- Pb2SnTiO6 [Pmm2]: MACE-MPA-0 (machine-learned potential) average volume per atom 14.8 Å3/atom
- 4H-SZn, started as P63mc: AM05 (remark: doubtful: it includes the strain energy of another functional's geometry) total energy with respect to the R3m structure -0.61 meV per atom
- InGaN2 [R-3m]: DFT (PBE) (remark: doubtful: the gap is so narrow that the bands may be inverted) electron effective mass 0.21 m_e
- Pb2CGe [R3m]: RPBE+D3 formation enthalpy 0.97 eV per atom
- O6Pb2TiZr [R3m, no. 160]: DFT (r2SCAN) theoretical density 7.970 g cm⁻³, mean nearest-neighbor separation 2.061 Å, cell length a 5.737 Å, lattice parameter c 14.24 Å
- HfMoSe3Te [P3m1, no. 156], +1% biaxial strain in the (0001) plane: rev-vdW-DF2 out-of-plane strain normal to (0001) -0.510 %
- InScO3 [R3c], on the lattice of InAlO3: DFT (PBE) lowest Γ-point phonon frequency excluding acoustic modes (imaginary reported as negative) 149.1 cm^-1, mean clamped-ion dielectric constant 4.567
- AlAsGaSb [Pmm2, no. 25], -3% biaxial strain in the (001) plane, other dimensions held: HSE06@PBE calculated VBM–CBM gap 0.74 eV
- monoclinic InSe [C2/m, no. 12], at 1 GPa: PBE+D3(BJ) average volume per atom 25.0 Å3/atom
- Pb5S3Te2 [R-3m, no. 166], -0.8% biaxial strain in the (0001) plane: DFT (PBEsol) strain-induced change in total energy 0.888 meV per atom, direction-averaged in-plane stress σip (positive for tension) -0.601 GPa
- LiAgClBr [P4/mmm], +2.4% biaxial strain in the (100) plane: DFT (PBE) strain-induced change in total energy 3.409 meV per atom, direction-averaged in-plane stress σip (positive for tension) 1.159 GPa
- Mg3MnTe4 [P-4m2, no. 115]: DFT-LDA maximum atom-resolved spin moment 3.906 Bohr magnetons
- NaNiO4Ta [P4322, no. 95]: PBE+U average volume per atom 12.2 Å3/atom
- Ti2Cl3Br3, sheet, +1% biaxial strain in its plane: PBE+rVV10L maximum atom-resolved spin moment 0.831 Bohr magnetons
- Ba3SrSn4O12 [Pmm2]: rigid-ion Morse (force field) (remark: doubtful) average volume per atom 13.9 Å3/atom
- Hf2KLaO6 [Amm2, no. 38], at 8 GPa: DFT (PBEsol) first-shell O bond distance (max.) 2.060 Å, dilatation ΔV/V -4.389 %
- Al3N4Sc [Cm, no. 8], +2% biaxial strain in the (100) plane, other dimensions held: GLLB-SC (remark: doubtful) hole conductivity effective mass (directional harmonic mean) 2.770 m_e
- C3Ge3Si2 [P3m1, no. 156]: DFT (PBEsol) (remark: doubtful: it includes the strain energy of another functional's geometry) formation enthalpy 0.43 eV per atom
- CdO3Zn2 [P63mc, no. 186]: DFT (PBEsol) lowest Γ-point phonon frequency excluding acoustic modes (imaginary reported as negative) 28.12 cm^-1
- tetragonal perovskite BaO3Ti, -1.2% uniaxial strain along [110]: SevenNet-l3i5 (machine-learned potential) strain-induced change in total energy 1.349 meV per atom, axial stress under uniaxial loading (tensile positive) -2.671 GPa
- TaNb2P3 [Fdd2], +1.5% biaxial strain in the (001) plane, other dimensions held: DFT (PBEsol) strain-induced change in total energy 10.48 meV per atom, direction-averaged in-plane stress σip (positive for tension) 7.350 GPa
- C40 Si2Ta [P6422, no. 181]: DFT (r2SCAN) formation enthalpy -0.46 eV per atom [expt.: formation enthalpy = -28.466 kcal/mol, or -0.41147 eV/atom (298 K)]
- MoO6W [P4mm, no. 99]: DFT (r2SCAN) calculated minimum direct energy gap 0.473 eV
- AsSbZn3 [Cmme, no. 67], at 1.5 GPa: PET-MAD-S 1.6 (machine-learned potential) average volume per atom 21.6 Å3/atom
- Al3O6Sc [Cm, no. 8]: DFT (PBE) hole conductivity effective mass (directional harmonic mean) 2.485 m_e
- HfNb2Si6 [C222, no. 21], on the lattice of Nb2VSi6: revPBE DOS near EF (about ±0.2 eV) 0.222 states/eV per atom
- AlCoCu [P3m1, no. 156]: DFT (PBE) average volume per atom 12.5 Å3/atom
- GeHfO8Si2 [Pmmm, no. 47], at 5 GPa: DFT (r2SCAN) average volume per atom 9.3 Å3/atom
- rock-salt NZr, +3% biaxial strain in the (001) plane, other dimensions held: MACE-MPA-0 (machine-learned potential) strain-induced change in total energy 37.03 meV per atom, direction-averaged in-plane stress σip (positive for tension) 14.67 GPa
- GaS [P-6m2, no. 187]: HSE06@PBE calculated minimum direct energy gap 2.503 eV [expt.: GaS (P63/mmc): smallest direct gap = 3.05 eV]
- Ge3Si3N8 [Imm2], +3% biaxial strain in the (001) plane, other dimensions held: HSE06@PBE calculated minimum direct energy gap 3.261 eV
- Al3InO6 [R3, no. 146]: DFT (PBEsol) lowest Γ-point phonon frequency excluding acoustic modes (imaginary reported as negative) 175.9 cm^-1